Simulation summary

Formula  Space group  Case  experimental value  Method  Result
YPbPS  P4/mmm  -4.5% biaxial strain in the (001) plane  -  PW91  computed bandgap 0.00 eV
TaRuCo2  P4/mmm  +3.6% shear strain between [110] and [001]  -  MACE-MPA-0 (machine-learned potential)  elastic strain energy 8.072 meV per atom; τ_shear 5.469 GPa
Ba2ZrTiO6  P4/mmm  -  Ba2ZrTiO6 (alloy, Pm-3m): band gap 3.3 eV (diffuse reflectance)  DFT-PBE  computed bandgap 1.76 eV
Ge3C  P-4m2  sheared by +3.6% between the [100] and [001] axes  -  DFT-PBE  electronic DOS in a window of about ±0.2 eV centered on the Fermi energy 0.114 states/eV per atom; elastic strain energy 5.591 meV per atom; τ_shear 2.804 GPa
YFe2B2  I4/mmm  -4.5% biaxial strain in the (100) plane  -  DFT-PBE  V/N 11.4 A^3/atom
Ga2GeSiO7  Cm  -  -  DFT-PBEsol  ΔEf -2.11 eV/atom
SnO2  C2  -2% biaxial strain in the (001) plane  -  rigid-ion Morse (force field)  elastic strain energy 3.114 meV per atom; average in-plane normal stress (+ tensile, − compressive) -0.779 GPa
TaTi3Si4  Pmmm  uniaxial [001] strain of -1.2%  -  MACE-MPA-0 (machine-learned potential)  V/N 14.8 A^3/atom